Simulation summary

1. tetragonal BiOI in P4/nmm, sheet, 1 layer: HSEsol electron affinity χ 4.74 eV
2. orthorhombic NaSi<sub>2</sub>N<sub>3</sub>(1 1 0) surface in Cmc2<sub>1</sub>, film thickness 14.3 Å: HSE06@PBE electron affinity χ 1.02 eV
3. monoclinic MoWO<sub>6</sub> in Pm, 2D slab, 1-layer slab: PBE0@PBE (remark: doubtful) electron affinity χ 6.89 eV
4. rhombohedral Hg<sub>2</sub>SeTe(11-20) surface in R3m, film thickness 4.5 Å: GGA-PBE electron affinity χ 3.88 eV
5. rhombohedral Al<sub>2</sub>PAs(11-20) surface in R3m, film thickness 7.9 Å: HSEsol electron affinity χ 4.12 eV
6. MgSiN2 in P3m1, (11-20) surface, 9.3 Å film: r²SCAN electron affinity χ 2.70 eV
7. rhombohedral HfBaO<sub>2</sub>(11-20) surface in R3m, film thickness 7.4 Å: GGA-PBE electron affinity χ 2.22 eV
8. Mo3Se5S, sheet: WC (remark: doubtful) electron affinity χ 4.09 eV
9. monoclinic MoW<sub>2</sub>S<sub>3</sub>Se<sub>3</sub> in Cm, 2D slab, 1-layer slab: LDA (remark: doubtful) electron affinity χ 4.13 eV
10. PtPdTe<sub>2</sub>S<sub>2</sub>, 2D slab: HSE06@PBE electron affinity χ 3.76 eV
11. wurtzite HgS in P63mc, (10-10) surface, 3.6 Å film: r2SCAN+D4 electron affinity χ 4.42 eV
12. ZnSe (zinc selenide), slab model of the (10-10) surface, t ≈ 10 Å, outermost Se atoms replaced with Te: GGA-PBE electron affinity χ 3.82 eV
13. hexagonal GaInS<sub>2</sub> in P6<sub>3</sub>mc, 2D slab, 1-layer slab: r²SCAN (remark: doubtful) electron affinity χ 4.03 eV
14. Al<sub>2</sub>GaSb<sub>3</sub>, slab model of the (11-20) surface, ≈9-Å-thick layer, film plane {110} in the underlying cubic frame, outermost Sb exchanged for Bi: r²SCAN electron affinity χ 3.80 eV
15. rhombohedral ZnSiN<sub>2</sub> (zinc silicon nitride) in R-3m, (11-20) surface plane, film thickness 5.7 Å: revPBE+D3(BJ) electron affinity χ 3.67 eV
16. rhombohedral SnSb<sub>2</sub>Te<sub>4</sub> in R-3m, 2D slab, 1-layer slab: HSE06 electron affinity χ 4.20 eV
17. ScAl2N3 in P-3m1, (0001) surface, 12.7 Å film: HSE06 electron affinity χ 1.29 eV
18. hexagonal HfS<sub>2</sub> (hafnium disulfide) in P6<sub>3</sub>/mmc, 2D slab, 1-layer slab: GGA-PBEsol electron affinity χ 6.12 eV
19. rhombohedral antimony triselenide, 2D slab, 1-layer slab: r2SCAN+rVV10 electron affinity χ 4.78 eV; vs lab value: Sb2Se3 (Pnma): electron affinity 4.15 eV
20. ZrPtSi in Pnma, (001) surface, 15.2 Å film: PW91 electron affinity χ 3.54 eV
21. cubic germanium telluride(1 0 0) surface in Fm-3m, film thickness 12.0 Å: GGA-PBEsol (remark: doubtful: the cells may differ in a second way, such as a distortion that only some of them made, so their differences needn't come from the stated change) electron affinity χ 3.81 eV; vs lab value: GeTe (R3m): electron affinity 4.2 eV (2e+20 carriers per cm³, from Al-Al2O3-GeTe junction, tunnelling)
22. hexagonal HCdOCl(11-20) surface in P6<sub>3</sub>mc, film thickness 3.7 Å: LDA electron affinity χ 4.43 eV
23. orthorhombic AuRbS(1 0 0) surface in Cmcm, film thickness 6.6 Å: GGA-PBEsol electron affinity χ 2.44 eV
24. 3R-zirconium dichloride in R3m, 2D slab, 1-layer slab: LDA electron affinity χ 3.22 eV
25. GaAl4As3Sb2 in R3m, (11-20) surface, 4.2 Å film: r²SCAN electron affinity χ 3.64 eV
26. orthorhombic Sn<sub>5</sub>CdO<sub>6</sub> in Pmm2, 2D slab, 1-layer slab: LDA (remark: doubtful) electron affinity χ 3.65 eV
27. orthorhombic Al<sub>3</sub>PAs<sub>2</sub>(0 1 0) surface in Imm2, film thickness 12.0 Å: LAK electron affinity χ 4.10 eV
28. Li4OI2, sheet: GGA-PBEsol electron affinity χ 1.58 eV
29. ZrSn3Se8 in P-3m1, sheet, 2 layers: LDA electron affinity χ 6.05 eV
30. SnGeO4 in Pmn21, (010) surface, 9.3 Å film: PBE+D3(BJ) electron affinity χ 6.58 eV
31. monoclinic Pt<sub>3</sub>SSe<sub>5</sub> in Cm, 2D slab, 1-layer slab: r2SCAN+rVV10 (remark: doubtful) electron affinity χ 4.35 eV
32. alpha-tin monoselenide, 2D slab, 4-layer slab: rev-vdW-DF2 electron affinity χ 3.87 eV; vs lab value: SnSe (orthorhombic (GeS-type, Pnma)): electron affinity 4.03 eV ((100) face, photoemission plus optical absorption)